Calculated properties

When Ti6In2N (space group P-3m1) is calculated with r2SCAN+D3(BJ)-ATM, the density of states within about 0.2 eV of the Fermi level is 1.065 states/eV per atom.
We ran mTASK on CaPtP (space group P63/mmc) and found that its density of states within about 0.2 eV of the Fermi level is 0.403 states/eV per atom.
We ran vdW-DF-cx on cubic TiV2Au (space group F-43m, cubic) and found that its density of states within about 0.2 eV of the Fermi level is 1.257 states/eV per atom and its mean Fermi velocity is 2.199 10⁵ m/s.
We ran DFT (r2SCAN) on L12 Fe3Ga (+3% shear strain between [001] and [110]) and found that its density of states within about 0.2 eV of the Fermi level is 0.400 states/eV per atom, its mean Fermi velocity is 3.535 10⁵ m/s, its spin polarisation near the Fermi level is -42.36 %, its largest spin moment on one atom is 2.593 μB, its energy relative to the unstrained cell is 4.454 meV/atom and its shear stress is 3.922 GPa. When unstrained Fe3Ga (Fm-3m) is measured, the ordered moment is 1.7 μB (for Fe).
We ran DFT (PBEsol) on cubic PtSi (space group Pm-3m, cubic) (on the lattice of RuSi) and found that its density of states within about 0.2 eV of the Fermi level is 0.262 states/eV per atom and its mean Fermi velocity is 11.25 10⁵ m/s.
When TiNbCN (space group I-4m2) is calculated with DFT (r2SCAN), the density of states within about 0.2 eV of the Fermi level is 0.358 states/eV per atom.
We ran MS0 on monoclinic PtAgCu2 (space group P2/m, monoclinic) and found that its density of states within about 0.2 eV of the Fermi level is 0.356 states/eV per atom and its mean Fermi velocity is 6.936 10⁵ m/s.
We ran hybrid DFT (HSE06) on TiWPtCu (space group Pmmm) and found that its density of states within about 0.2 eV of the Fermi level is 0.530 states/eV per atom and its mean Fermi velocity is 5.046 10⁵ m/s.
We ran hybrid DFT (HSE06) on tetragonal Ca4ZnAl (space group P4/mmm, tetragonal) and found that its density of states within about 0.2 eV of the Fermi level is 0.635 states/eV per atom.
We ran DFT (r2SCAN) on trigonal Ga2AlAs3 (space group P-3m1, trigonal) and found that its density of states within about 0.2 eV of the Fermi level is 0.465 states/eV per atom, its Drude plasma energy (mean over directions) is 6.840 eV, its Drude plasma energy (in the basal plane) is 6.897 eV, its Drude plasma energy (along c) is 6.723 eV, its resistivity times mean free path, ρλ (mean over directions) is 9.475 10⁻¹⁶ Ω m² and its resistivity times mean free path, ρλ (in the basal plane) is 9.348 10⁻¹⁶ Ω m².
When 3R-NbSe2 is calculated with LAK, the density of states within about 0.2 eV of the Fermi level is 0.902 states/eV per atom and the mean Fermi velocity is 2.337 10⁵ m/s.
When orthorhombic ZrVN2 (space group Pmma, orthorhombic) is calculated with WC, the density of states within about 0.2 eV of the Fermi level is 0.589 states/eV per atom, the spin polarisation near the Fermi level is 1.02 % and the largest spin moment on one atom is 0.468 μB.